First-principles data

crystal & symmetry & case & experiment & method & remark & result \\
\hline
PtSn2Se6 & No. 162 & +1.5% biaxial strain in (0001), no Poisson relaxation & - & DD-RSH-CAM & - & calculated VBM–CBM gap 1.49 eV \\
LiBr & No. 136 & - & LiBr (Fm-3m): static permittivity = 13.23 (290 K) & PBEsol & - & total (electronic + ionic) dielectric constant 4.7 \\
Sn2Ge2S3Se & Cm & -1% biaxial strain in the (001) plane & - & PBEsol & - & cell volume per atom 22.1 Å³ per atom \\
PdPtCa2 & No. 123 & - & - & optB88-vdW & doubtful: it relaxed to a cell whose proportions differ from the given one's by over 8% & cell volume per atom 21.3 Å³ per atom \\
Ti3N4 & No. 12 & - & - & LDA & - & cell volume per atom 10.2 Å³ per atom \\
TiNb2SiC4 & No. 156 & +4.5% shear, axes [1-100] and [0001] & - & LDA+SOC & - & density of electronic states g(E) within roughly 0.2 eV on either side of the Fermi level 0.476 states/eV per atom \\
MnSnAl & P42/mmc & on the lattice of MnGaAl & - & r2SCAN & doubtful; without LO-TO splitting & top zone-centre optical mode 401 cm⁻¹ \\
Sc2MgSeSTe2 & No. 1 & - & - & PBEsol & without LO-TO splitting & top zone-centre optical mode 331 cm⁻¹ \\
ordered Mg0.5Zn0.5O & No. 115 & -2% uniaxial strain parallel to [001] & - & r2SCAN & - & lattice parameter a 3.267 angstrom; c-axis lattice parameter 4.412 angstrom; D_calc 4.292 g cm⁻³; avg. NN distance rNN 1.966 angstrom; shortest Mg–neighbor distance in the first coordination shell 1.961 angstrom; longest Mg–neighbour distance in the first coordination sphere 1.961 angstrom \\
PbCr5 & No. 65 & lattice fixed to that of V5Pb & - & LDA & doubtful & net magnetization 0.34 μB per atom \\
SnNi8 & No. 139 & - & - & r2SCAN & - & net magnetization 0.46 μB per atom \\
Cu2Nb3 & No. 139 & at a pressure of 4 GPa & - & HSE06 & - & lowest zone-center optical phonon frequency (negative if imaginary) 103.1 cm⁻¹ \\
InZnNi2Pt2Sc2 & No. 115 & - & - & optPBE-vdW & - & formation energy from the elements -0.70 eV atom⁻¹ \\
In2MgSr & No. 225 & - & - & r2SCAN & - & formation energy from the elements -0.36 eV atom⁻¹ \\
Mg2ScZn & F-43m & - & - & PBEsol & - & electron-phonon resistivity at 300 K 14.0 μΩ cm \\
AlGa2InP4 & No. 111 & -0.5% (001) biaxial strain & - & MS2 & - & strain energy 0.488 meV atom⁻¹; mean biaxial stress (tension positive) -0.648 GPa \\
PbSbO2F & No. 11 & - & - & PBEsol & - & total (electronic + ionic) dielectric constant 23.5 \\
PdLaSi & No. 187 & +1.2% uniaxial strain parallel to [1-100] & - & r²SCAN-L & - & density of electronic states g(E) within roughly 0.2 eV on either side of the Fermi level 0.793 states/eV per atom; ⟨vF⟩ 3.603 10⁵ m/s; strain energy 0.312 meV atom⁻¹; tension-positive uniaxial stress 1.017 GPa \\
FeLu2KSe6 & No. 148 & - & - & SOGGA & - & density of electronic states g(E) within roughly 0.2 eV on either side of the Fermi level 0.673 states/eV per atom; spin polarization around the Fermi energy -26.76 %; maximum spin magnetic moment on a single atom 2.475 Bohr magnetons \\
MgBeZn2O4 & I-42m & - & - & PBEsol & without LO-TO splitting & top zone-centre optical mode 655 cm⁻¹ \\
α-B & No. 166 & at a pressure of 7.5 GPa & B (R-3m) at ambient pressure: volume = 7.32 Å³/atom (diffraction) & LDA & - & cell volume per atom 6.8 Å³ per atom \\
VRbOBr3Cl & No. 1 & - & - & rVV10 & without LO-TO splitting & top zone-centre optical mode 957 cm⁻¹ \\
In2Zn2CdO6 & No. 160 & at a pressure of 10 GPa & - & Hartree-Fock & - & cell volume per atom 12.8 Å³ per atom \\
Al2B3N5 & No. 119 & at a pressure of 8 GPa & - & PBEsol & - & calculated minimum vertical band gap 3.158 eV \\